PBE gives SnSiO4 (Pmn21) (-0.5% biaxial strain in the (001) plane) a volume per atom of 10.2 Å^3/atom.
r2SCAN predicts that TiTlCsF6 (P3m1) (remark: doubtful: it includes the strain energy of another functional's geometry) has a formation energy from the elements of -3.25 eV per atom.
PBEsol predicts that HfAl2CaO6 (Imm2) (at a pressure of 3 GPa) has a unit cell dimension a of 5.189 angstrom, a length of lattice vector b of 7.369 angstrom, a lattice constant c of 5.133 angstrom, a crystal density of 6.235 g/cc, an average distance from each atom to its closest neighbor of 1.931 angstrom and a minimum first-shell coordination distance d_min of Hf of 2.058 angstrom.
r2SCAN gives Ir2Si (P63/mmc) a volume per atom of 13.7 Å^3/atom.
r2SCAN gives GaSc3O6 (R32) (R32 atomic arrangement with 38% mixed pairs) a computed VBM–CBM gap of 4.68 eV.
HSE06@PBE gives TlCsF3 (Fm-3m) a computed lowest direct bandgap of 3.847 eV.
PBE predicts that KNaH2Te2 (Pm) (+1.2% uniaxial strain along [010]) has a harmonic mean of the directional hole effective masses of 0.642 m_0, an E_strained − E_unstrained of -0.064 meV per atom and a uniaxial stress (tension positive) of -0.009 GPa.
In experiments on BiFeO3 (R3c) at ambient pressure, the volume is 12.46 Å³/atom (298 K, diffraction). PBEsol+U predicts that rhombohedral BFO (R3c) (at a pressure of 3 GPa) has a volume per atom of 11.9 Å^3/atom.
Experiment gives unstrained Al2Cu (C16, I4/mcm) a density of 4.357 g/cm³. PBEsol predicts that fluorite-type Al2Cu (Fm-3m) (+1% biaxial strain in the (111) plane) has a unit cell dimension a of 5.757 angstrom, a crystal density of 4.091 g/cc, an average distance from each atom to its closest neighbor of 2.478 angstrom, a minimum first-shell coordination distance d_min of Cu of 2.478 angstrom, a maximum first-shell bond length around copper of 2.498 angstrom and a (111) out-of-plane strain of -0.578 %.
PBEsol gives HgGeSb2 (R3m) a computed VBM–CBM gap of 0.00 eV.
PBEsol predicts that GeSi7 (Amm2) (at a pressure of 1.5 GPa) (remark: without LO-TO splitting) has a maximum zone-center phonon frequency (no LO-TO splitting) of 508 cm^-1.
PBEsol gives AlTa8ZrC6 (P-6m2) (-1.6% (0001) biaxial strain) a (0001) out-of-plane strain of 1.079 %.